PBEsol run on monoclinic SiGe (space group Cm) finished: volume = 21.4 Å³ per atom
MACE-MPA-0 (machine-learned potential) run on InAlN2 (space group P3m1), +3% uniaxial strain along [0001] finished: volume = 13.4 Å³ per atom
PBEsol run on Cs2PtC2 (space group P-3m1), +4.5% uniaxial strain along [0001] finished: volume = 29.0 Å³ per atom [experiment: unstrained Cs2PtC2 (P-3m1): volume = 28.71 Å³/atom (diffraction)]
r2SCAN run on monoclinic Al4PN3 (space group Cm) finished: volume = 12.6 Å³ per atom
PBE+D3(BJ) run on tetragonal In2SbBi (space group P4mm), ε_biax = +0.75% in the (001) plane finished: volume = 28.6 Å³ per atom
PBE run on monoclinic W4MoN5 (space group Cm) finished: volume = 10.4 Å³ per atom
PBE run on tetragonal Ba3HfTi2O9 (space group P4mm), -1% strain applied along the [001] axis finished: volume = 13.7 Å³ per atom
SevenNet-0 (machine-learned potential) run on rhombohedral Ge5Si3 (space group R3m), +1.5% strain applied along the [0001] axis finished: volume = 22.3 Å³ per atom
PET-MAD-S 1.6 (machine-learned potential) run on Cu2ZnGeSe4 (space group I-4), -3% uniaxial strain along [110] finished: volume = 21.6 Å³ per atom [experiment: unstrained Cu2ZnGeSe4 (I-42m): volume = 21.73 Å³/atom (diffraction)]
CHGNet 0.3.0 (machine-learned potential) run on cubic SrCl2, ε_biax = -1% in the (001) plane finished: volume = 28.7 Å³ per atom [experiment: unstrained SrCl2 (Fm-3m): volume = 28.23 Å³/atom (diffraction)]
PBE run on orthorhombic Ag3Ga3Sn2 (space group Pmm2) finished: volume = 20.9 Å³ per atom
PBEsol run on willemite-II Si3N4 (space group I-43d), ε_biax = -3% in the (110) plane finished: volume = 9.2 Å³ per atom [experiment: unstrained Si3N4 (P63/m): volume = 10.40 Å³/atom (295 K, diffraction)]